Simulation summary

| formula | space group | system | method | net magnetic moment μ [Bohr magnetons per atom] | experiment |
|---|---|---|---|---|---|
| monoclinic CrMn4O8 | C2/m, monoclinic | - | r2SCAN | 1.4 | - |
| Heusler Ni2MnGe | Fm-3m, cubic | at a pressure of 2.5 GPa | SCAN | 1.1 | - |
| trigonal ReW3S6Se2 | P3m1, trigonal | - | PBE+D3(BJ) | 0.0 | - |
| tetragonal Ru2PbCaO6 | I-42m, tetragonal | - | PBE | 0.3 | - |
| trigonal ReMo3S5Se3 | P3m1, trigonal | biaxial ε∥ = +0.8%, (0001) plane | PBE+D3(BJ) | 0.0 | - |
| rhombohedral CrInO3 | R3c, rhombohedral | - | vdW-DF2 | 0.6 | - |
| tetragonal NiFeN | P4/mmm, tetragonal | - | r2SCAN | 1.0 | - |
| trigonal ZnMnAsF | P3m1, trigonal | at a pressure of 6 GPa | r2SCAN | 1.2 | - |
| CoAu2InSn | P3m1 | - | PBE | 0.3 | - |
| La2MnTiS6 | Fm-3m | - | r2SCAN | 0.5 | - |
| monoclinic ordered Mn2Ga0.5Al0.5C2 | C2/m, monoclinic | using the Mn4GaAlB4 cell parameters | PBE | 0.6 | - |
| tetragonal VSr2SbO6 | P4/mmm, tetragonal | - | LAK | 0.2 | - |
| Co8Au2Zn3 | I-43m | - | PBE | 1.0 | - |
| monoclinic Mn9Li2O19 | C2/m, monoclinic | - | PBE+U | 0.9 | - |
| tetragonal PtCoFeTi | P4mm, tetragonal | +3% axial strain in the [110] direction | PBE | 0.9 | - |
| L12 FeNi3 | - | at a pressure of 7.5 GPa | WC | 1.2 | FeNi3 (Pm-3m) at ambient pressure: saturation moment per atom = 1.183 μB (magnetic induction) |